First-principles data

When I (Cmce) is measured, the band gap is 1.3 eV.
Q: What does MS2 give for orthorhombic elemental iodine (Cmce, No. 64)?
A: The computed band-gap energy is 1.1 eV.

Task: estimate the r2SCAN+D3(BJ) result for monoclinic C₄H₅ClN₂O₄ (P2₁/c, No. 14) (at 3 GPa).
Answer: computed band-gap energy 3.5 eV

Q: What does HSE12 give for Ga2Al4Sb5P (P3m1)?
A: The computed band-gap energy is 0.8 eV.

Q: What does DFT-LDA give for monoclinic sodium palladium nickel oxide (Na₂PdNiO₄) (P2/m, No. 10) (ferromagnetic alignment)?
A: The computed band-gap energy is 0.0 eV.

Q: What does hybrid DFT (HSE06) give for tetragonal ordered Ge₀.₅Sn₀.₅Pb₂C₂ (I4̄, No. 82)?
A: The computed band-gap energy is 0.0 eV.

Task: estimate the DFT (r2SCAN) result for trigonal Ba₂GeTe₃ (P3̄m1, No. 164) (using the Ba₂SnTe₃ cell parameters).
Answer: computed band-gap energy 1.5 eV

Q: What does hybrid DFT (HSE06) give for monoclinic ordered BaAl₁.₅Ga₀.₅Se₄ (Pm, No. 6)?
A: The computed band-gap energy is 3.6 eV.

Q: What does hybrid DFT (HSE06) give for monoclinic ordered Cu₂SnSe₀.₅S₀.₅Te₂ (Cm, No. 8) (using the Cu₄Ge₂SeSTe₄ cell parameters)?
A: The computed band-gap energy is 0.0 eV.